{"compound": "tellurium trioxide (TeO3)", "space_group": "Pnma, #62", "method": "DFT (r2SCAN)", "volume [Å³ per atom]": 11.8, "measured": "TeO3 (R-3c): volume = 11.27 Å³/atom (diffraction)"}
{"compound": "NbMg3O4N", "space_group": "P1, #1", "method": "DFT (r2SCAN)", "volume [Å³ per atom]": 10.9}
{"compound": "ZrO2", "space_group": "P42/nmc", "method": "hybrid DFT (HSE06)", "calculated band gap [eV]": 5.71, "measured": "band gap = 5.8 eV (tetragonal)"}
{"compound": "Ca5Na2I12", "space_group": "C2/m, #12", "method": "DFT (r2SCAN)", "net magnetic moment [μB per atom]": 0.00}
{"compound": "CaSmCuCoO6", "space_group": "R3", "method": "DFT (r2SCAN)", "formation energy [eV per atom]": -2.10}
{"compound": "BaNdGaO4", "space_group": "P212121", "method": "DFT (r2SCAN)", "electronic permittivity": 4.06, "lowest optical vibration at Γ [cm⁻¹]": 65, "highest vibration at Γ, with the longitudinal shift [cm⁻¹]": 709, "mean frequency of the polar vibrations [cm⁻¹]": 155}
{"compound": "calcium diantimonide (CaSb2)", "space_group": "P21/m, #11", "method": "r2SCAN+rVV10, for the best-conducting or the mean polarisation", "energy of the lowest plasmon for the best-conducting or the mean polarisation [eV]": 14.44}
{"compound": "NaOH·H2O", "space_group": "Cc, #9", "method": "DFT (PBEsol)", "volume [Å³ per atom]": 9.4}
{"compound": "PbBrCl3", "space_group": "P21/m, #11", "method": "a fit to the RPA's screening (on r2SCAN's bands)", "inverse range of the screening [Å⁻¹]": 1.19}
{"compound": "RhThP", "space_group": "P-6m2, #187", "method": "DFT (r2SCAN)", "volume [Å³ per atom]": 19.7}
{"compound": "GaYb", "space_group": "Pm-3m, #221", "method": "phonons alone in r2SCAN, at 300 K", "mean free path of electrons at 300 K in r2SCAN [nm]": 7.6}
{"compound": "SmSBr", "space_group": "P21/c", "method": "r2SCAN+rVV10", "remark": "4f moments left out", "net magnetic moment [μB per atom]": 0.00}
{"compound": "TiBeSi", "space_group": "P63/mmc", "method": "DFT (r2SCAN)", "formation energy [eV per atom]": -0.55}
{"compound": "In2Sr", "space_group": "P63/mmc, #194", "method": "DFT (r2SCAN)", "phonon-limited resistivity at 300 K along the best direction [μΩ cm]": 35.00, "ratio of the highest to the lowest resistivity by direction": 2.26, "phonon-limited resistivity at 77 K by Ziman's formula in r2SCAN [μΩ cm]": 8.76, "rise of the phonon-limited resistivity with temperature at 300 K in r2SCAN [% per K]": 0.345, "Drude lifetime of the electrons at 300 K in r2SCAN [fs]": 43.9, "plasma energy in r2SCAN [eV]": 1.61}
{"compound": "AlInO2", "space_group": "P213, #198", "method": "hybrid DFT (HSE06)", "formation energy [eV per atom]": -2.09}
{"compound": "chromium trioxide (CrO3)", "space_group": "Ama2, #40", "method": "DFT (r2SCAN)", "volume [Å³ per atom]": 14.7, "measured": "volume = 14.71 Å³/atom (diffraction)"}